First-principles data

According to a test of r2SCAN+U+rVV10's magnetic order (no splitting calculated), Cs₂CrCl₄F₂ [C2/m] has a mean AM spin splitting at the HSE06 level of 0.000 eV.
At the r2SCAN level, Rb₂WBr₆Cl [I4₁/amd] shows a shear modulus of elasticity of 3 GPa and a modulus of elasticity of 8 GPa.
At the PBE level, Nb2NTe2 [R-3m] shows a V/N of 20.6 Å^3/atom.
According to r2SCAN+rVV10, Li₂SiTeO₆ [R3] has a ρ_calc of 5.06 g cm⁻³ and a cohesive energy of 4.80 eV/atom.
At the HSE06 level, MgS [F-43m] shows a calculated electronic band gap of 4.59 eV.
At the r2SCAN+rVV10 level, WO3 [C2] shows a ρ_calc of 7.42 g cm⁻³, a ΔE vs. competing phases of -65 meV/atom and a cohesive energy of 6.56 eV/atom. Experimentally, WO3 (P21/c) has a density of 7.16 g/cm³ and a cohesive energy of 2439.8 kJ/mol (atomisation enthalpy at 298 K).
According to r2SCAN, GdPt₄Tl [F-43m] (remark: the magnetic order is undecided) has a largest local moment of 7.03 Bohr magnetons, a magnetization of 0.00 T, an abs(P(EF)) of 0.0 % and an E(lowest non-FM order) − E(FM) of 0.0 meV per magnetic atom.
At the r2SCAN+D4 level, C₄H₂S₄ [P1] shows a V/N of 15.6 Å^3/atom.
According to PBE, K₂CrSe₂ [Cmcm] has a ΔEf of -0.80 eV/atom.
According to r2SCAN, Na2CuAlAs2 [Pccm] has a ΔEf of -0.55 eV/atom.
At the r2SCAN level, Na₃Au₂O₄F [C2/m] shows a total magnetic moment per atom of 0.00 μB/atom.
At the r2SCAN+U level, Cs₂MgMnF₆ [P-6m2] shows a V/N of 16.5 Å^3/atom.
At the r2SCANh level, zinc-blende ZnSe [F-43m] shows a calculated electronic band gap of 2.47 eV. As measured, ZnSe (F-43m) has a band gap of 2.8 eV (cubic).
According to HSE06, AcSI [Pnma] has a calculated minimum direct energy gap of 3.29 eV.
At the r2SCAN+U level, LiZnFeF₆ [P-42₁m] shows a calculated minimum direct energy gap of 2.71 eV.
At the r2SCAN level, PdPt2B2 [P63/mmc] shows a V/N of 12.3 Å^3/atom.
At the r2SCAN+U level, V3O5 [P2/c] shows a V/N of 10.3 Å^3/atom. Experimentally, it has a volume of 10.24 Å³/atom (diffraction).
At the r2SCAN+rVV10 level, BaBiF₆ [P-1] shows a total magnetic moment per atom of 0.00 μB/atom.
According to PBE, YTiIr [P4/nmm] has a total magnetic moment per atom of 0.00 μB/atom.
At the PBE level, LaPaN₂Te [I4mm] shows a total magnetic moment per atom of 0.00 μB/atom.
According to G0W0 from r2SCAN, MgF2·4H2O [P21/c] has a minimum direct G0W0 band gap (r2SCAN starting point) of 10.35 eV and a G₀W₀/r²SCAN gap difference Eg(direct) − Eg(fundamental) of 0.17 eV.
According to r2SCAN, Cs₄BeSeF₄ [P3m1] has a total magnetic moment per atom of 0.00 μB/atom.
According to r2SCAN+rVV10, TlBiTe₂ [R-3m] has a calculated electronic band gap of 0.56 eV.
At the r2SCAN+rVV10 level, ThNBr [P4/nmm] shows a ρ_calc of 8.52 g cm⁻³, a ΔE vs. competing phases of -339 meV/atom and a cohesive energy of 6.48 eV/atom.
According to PBE, Yb₃As₂ [R-3] has a total magnetic moment per atom of 0.00 μB/atom.
At the r2SCAN level, CeY₂O₅ [Cm] shows a ρ_calc of 5.65 g cm⁻³, a ΔE vs. competing phases of 74 meV/atom and a cohesive energy of 7.04 eV/atom.
At the r2SCAN+D4 level, SbNH₃Cl₇ [R3] shows a ΔEf of -0.68 eV/atom.
According to r2SCAN, Ti2Co2Pt [Cmcm] has a total magnetic moment per atom of 0.00 μB/atom.
According to r2SCAN+rVV10, EuHg₂Bi [Fm-3m] has a V/N of 27.2 Å^3/atom.
At the HSE06 level, MnScO₃ [P6₃cm] shows a ΔEf of -2.84 eV/atom.
According to HSE06, LiCdGa₃Sb₄ [I222] has a calculated minimum direct energy gap of 0.46 eV.
At the r2SCAN+rVV10 level, NiTaTe [P21/m] shows a ΔEf of -0.27 eV/atom.